Simulation summary

4H-germanium carbide, (0001) biaxial strain, ε∥ = +2%, ε⊥ = 0 by DFT-r2SCAN => mean distance to the nearest neighbour 1.993 Å, shortest distance from C to its first shell of neighbours 1.987 Å, longest distance from C to its first shell of neighbours 2.010 Å
HfSnO4 (Cmmm) by DFT-HSE06 => theoretical smallest direct gap 3.839 eV
B-divanadium pentoxide by DFT-PBEsol => volume 10.1 Å³ per atom [expt.: V2O5 (Pmmn): volume = 12.65 Å³/atom (diffraction)]
RbTl2Bi (Fm-3m) by DFT-PBEsol => density of states within about 0.2 eV of the Fermi level 0.206 states/eV per atom, mean Fermi velocity 6.575 10⁵ m/s
Ba2ZrNbO6 (P4/mmm), input structure in space group P4/mmm by MACE-MPA-0 (machine-learned potential) => volume 14.9 Å³ per atom
Ge3SiO8 (C2/m), under uniaxial strain of -0.8% in the [100] direction by PBEsol+D3 => volume 9.1 Å³ per atom
Y3Ru (Pnma) by LAK => theoretical band gap 0.00 eV
In3GaP4 (Pmm2), (001) biaxial strain, ε = +1.5% by DFT-PBEsol => longest distance from In to its first shell of neighbours 2.570 Å, strain normal to the (001) plane -1.610 %
Sn3TeSe5 (P31m) by PET-MAD-S 1.6 (machine-learned potential) => elastic constant C44 3.83 GPa, Poisson's ratio (Hill average) 0.275
alpha-anhydrous magnesium chloride, (0001) biaxial strain, ε = +2.4% by r2SCAN+D4 (remark: without LO-TO splitting) => top optical phonon 330 cm⁻¹
PtFe (R-3m), (0001) biaxial strain, ε = -2% by MACE-MPA-0 (machine-learned potential) (remark: not the ground state) => volume 13.7 Å³ per atom [expt.: unstrained PtFe (P4/mmm): volume = 13.80 Å³/atom (diffraction)]
MgCdZn2O4 (Pm), under uniaxial strain of +2% in the [001] direction by DFT (LDA) => lattice constant a 5.248 Å, lattice constant b 3.247 Å, lattice constant c 11.72 Å, density 5.512 g/cm³, mean distance to the nearest neighbour 1.973 Å, shortest distance from Cd to its first shell of neighbours 2.140 Å
ZnTe (P63mc), +0.75% uniaxial strain along [11-20] by DFT-PBEsol => mean electron mass 0.09 electron masses [expt.: unstrained ZnTe (F-43m): electron mass = 0.13 m_e]
CuAuO2 (R-3m), at 4 GPa by DFT-PBEsol (remark: doubtful: the run may have ended in a false, metastable or unconverged electronic or spin state) => density of states within about 0.2 eV of the Fermi level 0.850 states/eV per atom, mean Fermi velocity 2.844 10⁵ m/s, largest spin moment on one atom 0.000 μB
Cd3SeTe2 (I-4m2), under uniaxial strain of -2.4% in the [100] direction by DFT-PBEsol => mean electron mass 0.05 electron masses
zirconium(IV) oxide (P42/nmc), (110) biaxial strain, ε = -3% by PET-OMat-S (machine-learned potential) => energy relative to the unstrained cell 26.08 meV/atom, mean in-plane stress, positive in tension -12.98 GPa
cubic BaFeO3 (Pm-3m) by SevenNet-0 (machine-learned potential) => volume 13.1 Å³ per atom [expt.: BaFeO3 (R3m): volume = 13.08 Å³/atom (293 K, diffraction)]
alpha-BIBO by DFT-r2SCAN => lowest optical phonon at the zone centre (negative if imaginary) 133.7 cm⁻¹, mean electronic relative permittivity 3.310, long-wavelength refractive index (mean over directions) 1.819 [expt.: electronic permittivity = 2.9 (monoclinic, single crystal, along b, 300 K, polarized IR reflectivity), refractive index = 1.784 (single crystal, at 1064 nm, middle principal value, 298 K)]
Pb5STe4 (I4/mmm), shear strain of +2.25% between the [001] and [100] directions by DFT-PBE => mean distance to the nearest neighbour 3.151 Å, shortest distance from S to its first shell of neighbours 2.980 Å, longest distance from S to its first shell of neighbours 3.241 Å
PbGeCSi (R3m), pressure: 8 GPa by DFT-PBEsol => lattice constant a 3.070 Å, lattice constant c 24.23 Å, density 8.056 g/cm³, mean distance to the nearest neighbour 2.145 Å, shortest distance from Si to its first shell of neighbours 1.833 Å, longest distance from Si to its first shell of neighbours 1.833 Å
cubic perovskite RbZnF3 (Pm-3m), +1% biaxial strain in the (110) plane by PBE+D3 => mean electron mass 0.45 electron masses
CuAgGa2Se4 (I-4) by B3LYP => theoretical band gap 1.58 eV
TiSn3S4Se4 (C2/m) by revTPSS (remark: doubtful: it includes the strain energy of another functional's geometry) => energy of formation -0.60 eV per atom
CdHg4STe4 (Imm2) by DFT-PBEsol => volume 33.2 Å³ per atom
WMo3S8 (Pmm2), (010) biaxial strain, ε = +3% by optB86b-vdW => theoretical band gap 0.41 eV
pyrochlore lanthanum stannate, same cell size and shape as La2Pt2O7 by WC => theoretical smallest direct gap 3.330 eV [expt.: unstrained La2Sn2O7 (cubic, Fd-3m): optical gap = 3.93 eV (hydrothermal powder, 13 nm crystallites, from absorption edge, UV-vis diffuse reflectance)]
Hg3STe2 (P3m1), +0.75% uniaxial strain along [0001] by PBE+D3 => volume 32.4 Å³ per atom
Co4GeSi3 (R3), (0001) biaxial strain, ε = +0.5% by MACE-MPA-0 (machine-learned potential) => energy relative to the unstrained cell 0.741 meV/atom, mean in-plane stress, positive in tension 2.110 GPa
MgIn3 (P4/mmm), input structure in space group P4/mmm by DFT (LDA) (remark: doubtful) => mean Fermi velocity 9.607 10⁵ m/s
K4PbCS (R3m) by PET-OMat-S+D3(BJ) (machine-learned potential) (remark: without LO-TO splitting) => top optical phonon 620 cm⁻¹
AuFeSe2 (Amm2) by DFT-HSE06 => net moment 0.83 μB per atom
MnFeCo3Pd3 (P4mm), (001) biaxial strain, ε = +1.6% by DFT-PBE => density of states within about 0.2 eV of the Fermi level 0.924 states/eV per atom, spin polarisation near the Fermi level -65.49 %, largest spin moment on one atom 3.713 μB, energy relative to the unstrained cell 2.078 meV/atom, mean in-plane stress, positive in tension 1.649 GPa